Calculated properties

rutile SnO2 (P42/mnm), at 4 GPa; GLLB-SC; calculated smallest direct gap: 3.286 eV; vs expt.: SnO2 (P42/mnm) at ambient pressure: band gap 3.6 eV (bulk)
FeCo2Pd (P4mm, No. 99), +1.2% biaxial strain in the (110) plane; DFT-PBEsol; density of states within about 0.2 eV of the Fermi level: 0.861 states/eV per atom; mean Fermi velocity: 3.399 10⁵ m/s; spin polarisation near the Fermi level: -61.05 %; largest spin moment on one atom: 2.843 μB
Ti3VSi4 (Pmmm, No. 47); DFT-PBEsol; volume: 13.8 Å³/atom
HfTaNbC3 (P3m1, No. 156), -2% uniaxial strain along [0001]; DFT-PBE; density of states within about 0.2 eV of the Fermi level: 0.268 states/eV per atom; energy relative to the unstrained cell: 6.916 meV/atom; uniaxial stress, positive in tension: -9.084 GPa
zinc-blende AlAs (F-43m); HSE06@PBE; calculated band gap: 2.14 eV; vs expt.: band gap 2.13 eV (zincblende, 300 K)
ordered Sn0.5Si0.5O2 (P321, No. 150); MACE-MPA-0 (machine-learned potential) (remark: without LO-TO splitting); highest zone-center phonon frequency: 1126 cm-1
LiLaSn2O6 (P4/mmm, No. 123); PBE+D3; mean electron effective mass: 0.19 m_e
orthorhombic Ni2Ge, +0.75% biaxial strain in the (010) plane; CHGNet 0.3.0 (machine-learned potential); volume: 12.0 Å³/atom
HfTa2C3 (Immm); PW91; formation energy: -0.85 eV/atom
AlVO4 (Cmmm, No. 65); DFT-PBEsol (remark: doubtful: the gap is so narrow that the bands may be inverted); mean electron effective mass: 0.81 m_e
AlBN2 (P-6m2, No. 187); PET-OMAD-S (machine-learned potential) (remark: doubtful: it includes the strain energy of another functional's geometry); formation energy: -0.45 eV/atom
wurtzite ZnS, -3% uniaxial strain along [1-100]; DFT (LDA); volume: 18.4 Å³/atom; vs expt.: unstrained ZnS (P63mc): volume 19.81 Å³/atom (diffraction)
Cs2Ba2Cl5Br (Cmmm), on the lattice of Cs2Pb2Cl5Br; HSE06@PBE; calculated band gap: 5.79 eV
Ag (R-3m), +3% uniaxial strain along [1-100], other dimensions held; DFT-r2SCAN; calculated band gap: 0.00 eV; vs expt.: unstrained Ag (phase not stated): band gap 0 eV (a metal, no gap)
AgCu3O2 (Cmce); DFT-PBEsol; volume: 13.8 Å³/atom
Sr2HfRuO6 (I4/m, No. 87); DFT-r2SCAN (remark: doubtful: it includes the strain energy of another functional's geometry); formation energy: -2.91 eV/atom
ordered Hf0.4Zr0.6S2, nanosheet, -1.2% biaxial strain in its plane; DFT-PBE; ionization energy: 6.35 eV
BaSrZr2O6 (Pmm2, No. 25); DFT (LDA) (remark: doubtful); hole mass (harmonic mean over directions): 1.581 m_e
Li2NbAsO6 (R3, No. 146), +3% uniaxial strain along [0001]; HSE06@PBE; calculated band gap: 4.76 eV
Y2GeSiO7 (Cm), -1.5% uniaxial strain along [001], other dimensions held; DFT-PBE; mean distance to the nearest neighbour: 1.790 Å; shortest distance from Si to its first shell of neighbours: 1.642 Å; longest distance from Si to its first shell of neighbours: 1.653 Å
ScNi2Si2 (I4/mmm, No. 139); DFT-PBEsol; resistivity times mean free path, ρλ (along c): 6.441 10⁻¹⁶ Ω m²
ordered Si0.5Sn0.5 (Cm, No. 8), -1% biaxial strain in the (010) plane; PET-OMAD-S (machine-learned potential); volume: 26.4 Å³/atom
HfSnSi2O8 (I-4m2, No. 119), -1.2% biaxial strain in the (001) plane; DFT-PBE; strain normal to the (001) plane: 0.797 %
Al2PAs (R3m); WC; lowest optical phonon at the zone centre (negative if imaginary): 85.34 cm⁻¹